Crystal & Symmetry & Case & Method & Remark & Result & measured \\
\hline
intermetallic Pd$_2$Cd$_5$Cu & Cmmm & at the lattice parameters of Pd$_2$Cd$_5$Au & AM05 & - & density of states within about 0.2 eV of the Fermi level 0.333 states/eV per atom & - \\
GeSc$_2$Si & Amm2 & applied [010]–[001] shear of +2.25% & N12-SX & - & density of states within about 0.2 eV of the Fermi level 0.369 states/eV per atom; mean Fermi velocity 6.178 10⁵ m/s & - \\
intermetallic Hf$_2$Pd & I4/mmm & - & r2SCAN-L & - & density of states within about 0.2 eV of the Fermi level 0.659 states/eV per atom; mean Fermi velocity 4.449 10⁵ m/s & - \\
magnesium lanthanum cobalt phosphide MgLaCo$_2$P$_2$ & P$\bar{3}$m1 & - & r2SCAN & - & density of states within about 0.2 eV of the Fermi level 0.546 states/eV per atom; shear modulus (Hill average) 73.40 GPa; Young's modulus (Hill average) 184.2 GPa; elastic constant C11 226.9 GPa; elastic constant C12 78.80 GPa; elastic constant C13 72.58 GPa & - \\
TiMoN2 & Pmmn & - & LDA & - & density of states within about 0.2 eV of the Fermi level 0.216 states/eV per atom & - \\
intermetallic TiGa$_2$Al & I$\bar{4}$m2 & at the lattice parameters of ZrGa$_2$Al & SCAN+rVV10 & - & density of states within about 0.2 eV of the Fermi level 0.367 states/eV per atom; mean Fermi velocity 5.730 10⁵ m/s & - \\
HfZrS2Te2 & P-3m1 & - & LDA (VWN) & - & density of states within about 0.2 eV of the Fermi level 0.330 states/eV per atom & - \\
Ba2ZnSi & R3m & - & r2SCAN+SOC & - & density of states within about 0.2 eV of the Fermi level 0.633 states/eV per atom; mean Fermi velocity 2.497 10⁵ m/s & - \\
GePbSi$_2$Sn$_4$ & Cm & +3% equibiaxial strain in (001) & PBEsol & - & density of states within about 0.2 eV of the Fermi level 0.168 states/eV per atom; energy relative to the unstrained cell 12.31 meV/atom; mean in-plane stress, positive in tension 2.114 GPa & - \\
intermetallic YRh$_3$Al$_2$ & P6/mmm & - & PBEsol & - & density of states within about 0.2 eV of the Fermi level 0.578 states/eV per atom; shear modulus (Hill average) 83.60 GPa; Young's modulus (Hill average) 213.3 GPa; elastic constant C11 263.9 GPa; elastic constant C12 83.86 GPa; elastic constant C13 112.2 GPa & - \\
hafnium zinc nitride Hf$_2$ZnN & P6$_3$/mmc & pressure: 6 GPa & LDA & - & density of states within about 0.2 eV of the Fermi level 0.421 states/eV per atom & - \\
intermetallic YZrCu$_2$ & Amm2 & - & HSE06 & - & density of states within about 0.2 eV of the Fermi level 0.835 states/eV per atom; mean Fermi velocity 2.326 10⁵ m/s & - \\
intermetallic Hf$_2$GaBi$_3$ & P$\bar{4}$m2 & -4.5% equibiaxial strain in (001) & MS-B86bl & - & density of states within about 0.2 eV of the Fermi level 0.376 states/eV per atom; energy relative to the unstrained cell 60.70 meV/atom; mean in-plane stress, positive in tension -9.940 GPa & - \\
scandium cadmium silicide Sc$_2$CdSi$_2$ & P4/mbm & - & LDA & - & density of states within about 0.2 eV of the Fermi level 0.354 states/eV per atom & - \\
tungsten indium oxide WInO$_4$ & Cmmm & +1% equibiaxial strain in (001) & LDA & - & density of states within about 0.2 eV of the Fermi level 0.229 states/eV per atom; energy relative to the unstrained cell 2.156 meV/atom; mean in-plane stress, positive in tension 3.170 GPa & - \\
rock-salt CHf & - & +3% equibiaxial strain in (111) & LDA+SOC & - & density of states within about 0.2 eV of the Fermi level 0.152 states/eV per atom; mean Fermi velocity 5.384 10⁵ m/s & - \\
tetragonal N$_3$Nb$_4$ & - & - & r2SCAN+SOC & - & density of states within about 0.2 eV of the Fermi level 0.366 states/eV per atom & - \\
intermetallic Ni$_3$Co & Pm$\bar{3}$m & at the lattice parameters of Ni$_3$Sn & HSE06 & doubtful: the run may have ended in a false, metastable or unconverged electronic or spin state & density of states within about 0.2 eV of the Fermi level 0.808 states/eV per atom; spin polarisation near the Fermi level -71.55 %; largest spin moment on one atom 2.250 μB & unstrained Ni3Co (alloy, Fm-3m): ordered moment = 1.9 μB (for Co, neutron diffuse scattering) \\
Co$_2$GeNiSi$_2$ & P4mm & at the lattice parameters of RuCo$_2$GeSi$_2$ & LDA+SOC & - & density of states within about 0.2 eV of the Fermi level 0.718 states/eV per atom; largest spin moment on one atom 0.137 μB; largest orbital moment on one atom, in size 0.007 μB & - \\
Mn3HgS3Te & Pmm2 & on the lattice of Mg3HgS3Te & PBEsol & - & density of states within about 0.2 eV of the Fermi level 0.257 states/eV per atom; spin polarisation near the Fermi level -36.51 %; largest spin moment on one atom 4.364 μB & - \\
Ni3S & Cmcm & +1.5% biaxial strain in the (001) plane & WC & - & density of states within about 0.2 eV of the Fermi level 1.010 states/eV per atom & - \\
purple plague (Al$_2$Au) & - & -1% equibiaxial strain in (111) & r2SCAN-L & - & density of states within about 0.2 eV of the Fermi level 0.306 states/eV per atom; mean Fermi velocity 10.60 10⁵ m/s; energy relative to the unstrained cell 1.693 meV/atom; mean in-plane stress, positive in tension -1.517 GPa & - \\
tin carbide Sn$_7$C & Pmm2 & uniaxial [001] strain of -0.75% & r2SCAN & - & density of states within about 0.2 eV of the Fermi level 0.145 states/eV per atom; energy relative to the unstrained cell 0.266 meV/atom; uniaxial stress, positive in tension -0.396 GPa & - \\
titanium nitride Ti$_2$N & Cmcm & - & r2SCAN & - & density of states within about 0.2 eV of the Fermi level 0.448 states/eV per atom; Drude plasma energy (mean over directions) 3.841 eV; resistivity times mean free path, ρλ (mean over directions) 13.96 10⁻¹⁶ Ω m² & - \\
intermetallic PdAu$_4$Sn & C2/m & +1.5% equibiaxial strain in (010) & LDA & - & density of states within about 0.2 eV of the Fermi level 0.343 states/eV per atom & - \\
CuAl2-type FeGe$_2$ & - & - & LAK & - & density of states within about 0.2 eV of the Fermi level 0.331 states/eV per atom; spin polarisation near the Fermi level 12.60 %; largest spin moment on one atom 2.272 μB & ordered moment = 1 μB (for Fe, 4.2 K, approximate) \\
TaNi6Cd & P4/mmm & on the lattice of TaNi6In & r2SCAN & - & density of states within about 0.2 eV of the Fermi level 0.851 states/eV per atom & - \\
Ta4W5 & P-3m1 & - & rSCAN & - & density of states within about 0.2 eV of the Fermi level 0.642 states/eV per atom & - \\
intermetallic MgPt$_2$Cd & I4/mmm & - & r2SCAN & - & density of states within about 0.2 eV of the Fermi level 0.249 states/eV per atom; mean Fermi velocity 10.65 10⁵ m/s & - \\
intermetallic AgPdCuSn & I$\bar{4}$m2 & - & r2SCAN & - & density of states within about 0.2 eV of the Fermi level 0.342 states/eV per atom; mean Fermi velocity 9.624 10⁵ m/s; Drude plasma energy (mean over directions) 7.356 eV; Drude plasma energy (in the basal plane) 7.165 eV; Drude plasma energy (along c) 7.723 eV; resistivity times mean free path, ρλ (mean over directions) 9.123 10⁻¹⁶ Ω m² & - \\
Nb2WSi6 & C222 & on the lattice of V2WSi6 & PBEsol+SOC & - & density of states within about 0.2 eV of the Fermi level 0.307 states/eV per atom & - \\
intermetallic PdAuIn$_2$ & P4/mmm & pressure: 15 GPa & PBEsol+SOC & - & density of states within about 0.2 eV of the Fermi level 0.242 states/eV per atom; mean Fermi velocity 11.06 10⁵ m/s & - \\